DFT results

hexagonal Ta$_5$Ge$_3$B (space group P6$_3$/mcm, #193) was studied in r²SCAN, where its atomic volume equals 15.1 Å^3/atom. 2H-MoTe2 (space group P63/mmc) was studied in optB86b-vdW, where its magnetization M equals 0.00 μB per atom. Within r²SCAN+rVV10, monoclinic Ag$_2$Ga$_2$Te$_3$S (space group C2, #5) is found to have a mass per unit volume of 5.79 g/cc, a formation energy with respect to competing phases of 20 meV atom⁻¹ and an atomisation energy per atom of 3.24 eV per atom. Within r²SCAN, a (01-18)-oriented surface of rhombohedral SrCa$_3$O$_4$ (strontium calcium oxide) (space group R-3m, #166) is found to have an ionisation energy I at the semilocal level of 4.20 eV and an electron affinity at the semilocal level of 0.22 eV. Within r²SCANh, monoclinic Mg$_{16}$Ga$_8$AsP$_7$N$_{32}$ (space group Cm, #8) is found to have a calculated E$_{gap}$ of 3.88 eV. Within DD-r²SCANH with spin-orbit coupling, rhombohedral CaHfN$_2$ (calcium hafnium nitride) (space group R-3m, #166) is found to have a DD-r2SCANH minimum direct gap minus fundamental gap of 0.79 eV. Within r²SCAN, trigonal SrAl$_2$Ge$_2$ (strontium aluminum germanide) (space group P-3m1, #164) is found to have a mass per unit volume of 4.12 g/cc, a formation energy with respect to competing phases of -123 meV atom⁻¹ and a D(E$_F$) of 0.05 per eV per atom. Within r²SCAN+rVV10, Y3Sb2Te (space group Immm) is found to have a G of 41 GPa and a tensile modulus of 102 GPa. Within r²SCAN, monoclinic Hf$_4$N$_3$ (hafnium nitride) (space group C2/m, #12) is found to have a G of 124 GPa and a tensile modulus of 317 GPa. Within r²SCAN, orthorhombic Ti$_3$O (titanium oxide) (space group Cmmm, #65) (no spin) is found to have an atomic volume of 13.3 Å^3/atom. As measured, Ti3O (P-31c) has a volume of 13.72 Å³/atom (diffraction). Within r²SCAN, the (116) surface of Ta7Nb (space group I4/mmm) is found to have a γ$_{surf}$ of 2.64 J/m2. Within r²SCAN, a (111)-oriented surface of cubic cadmium pyrovanadate (Cd$_2$V$_2$O$_7$) (space group Fd-3m, #227) is found to have a γ$_{surf}$ of 0.66 J/m2.